First-principles data

Ga2Al2P3Sb (P3m1)
functional: r2SCAN+SOC
ΔE_f: -0.5 eV/atom

AgTl3P2Se2 (P-4m2)
functional: DFT (r2SCAN)
ΔE_f: 0.0 eV/atom

CaLa2AlO (P4/mmm)
functional: DFT (LDA)
ΔE_f: -1.5 eV/atom

Na3LaO3 (Pm-3m)
functional: PET-OMAD-S (machine-learned potential)
isotropic average of the lattice thermal conductivity tensor at 300 K: 3.883 W m⁻¹ K⁻¹
directionally averaged lattice thermal conductivity at 300 K without isotope scattering: 3.884 W m⁻¹ K⁻¹

NaAcSbH (P-6m2), uniaxial strain ∥ [0001]: +2%
functional: hybrid DFT (HSE06)
computed E_g (direct): 1.449 eV
E_strain: 2.370 meV atom⁻¹
tension-positive uniaxial stress: 1.604 GPa

MoCuAl4 (I4/mmm)
functional: PET-MAD-S 1.6 (machine-learned potential)
volume per atom: 17 Å³ per atom

AuGaTe2 (P1)
functional: HSE06+D3(BJ)
computed VBM–CBM gap: 0.9 eV

Sc2InGa2N5 (I4mm)
functional: DFT (PBEsol)
m_e*: 0.11 mₑ

LaGdGa2Al6 (Amm2)
functional: DFT (r2SCAN)
volume per atom: 20 Å³ per atom

ZrVBi (I4/mmm)
functional: PBEsol+DMFT
maximum long-time d-shell magnetic moment in the paramagnetic phase: 0.846 μ_B
maximum short-time (τ = 0) d-shell moment: 1.995 μ_B
mass enhancement factor: 1.921

rock salt barium monoxide, -0.5% equibiaxial strain in (001)
functional: PET-OMat-S (machine-learned potential)
remark: without LO-TO splitting
highest Γ-point phonon frequency: 108 cm-1
experiment: unstrained BaO (Fm-3m): highest zone-centre phonon = 146 cm⁻¹ (infrared TO mode)

alpha-silver gallium oxide, -1% equibiaxial strain in (0001)
functional: vdW-DF-C09
volume per atom: 12 Å³ per atom
experiment: unstrained AgGaO2 (Pna21): volume = 13.59 Å³/atom (293 K, diffraction)

MgIn2Sc3Cu6 (Immm)
functional: DFT (PBEsol)
incompressibility: 103 GPa

AlB2-type NbB2 (P6/mmm)
functional: MACE-MPA-0 (machine-learned potential)
volume per atom: 10 Å³ per atom

PbCd3SSe3 (Pmm2)
functional: DFT (PBEsol)
remark: without LO-TO splitting
highest Γ-point phonon frequency: 254 cm-1

Fe3InSn2 (P6/mmm)
functional: hybrid DFT (HSE06)
remark: not the ground state; doubtful
ΔE_f: 0.0 eV/atom